According to r²SCAN+rVV10, perovskite calcium hafnium sulfide has an atomic volume of 21.6 Å3/atom.
At the r²SCAN+rVV10 level, PtGeTe (space group P2₁3) shows an atomic volume of 20.6 Å3/atom.
According to r²SCAN, ScRh₃Sb (space group I4mm) has an atomic volume of 18.3 Å3/atom.
At the r²SCAN level, Zr₂TaB₆ (space group P6/mmm) shows an atomic volume of 9.8 Å3/atom.
According to r²SCAN, ZrGeSi (space group Cmcm) has an atomic volume of 17.5 Å3/atom.
At the r²SCAN level, Sr₃SnCl₈ (space group I4/mmm) shows an atomic volume of 28.2 Å3/atom.
At the HSE level, CaB2C6 (space group P6/mmm) shows an atomic volume of 11.5 Å3/atom.
According to r²SCAN, KNa₂CuO₂ (space group I4mm) (NM calculation) has an atomic volume of 16.8 Å3/atom.
Experiment gives LaOF (R-3m) a volume of 15.96 Å³/atom (diffraction). According to r²SCAN, rhombohedral lanthanum oxyfluoride has an atomic volume of 15.9 Å3/atom.
According to rev-vdW-DF2, Ta₃Te₂ (space group I4/mmm) has an atomic volume of 22.4 Å3/atom.
According to revTPSS, Zr₂TaCo₂ (space group I4/mmm) has an atomic volume of 16.5 Å3/atom.
At the HSE level, Na₆CoF₈ (space group Fm3̄m) shows an atomic volume of 13.2 Å3/atom.
According to r²SCAN+rVV10, RbUO₃Br (space group P2₁/m) has an atomic volume of 21.6 Å3/atom.
According to r²SCAN, orthorhombic Cu₂MnGeSe₄ has an atomic volume of 22.3 Å3/atom.
At the r²SCAN level, CaHfN2 (space group P43212) shows an atomic volume of 13.4 Å3/atom.
At the r²SCANh level, Ag16Hg7PdGe8S32 (space group P1) shows an atomic volume of 22.9 Å3/atom.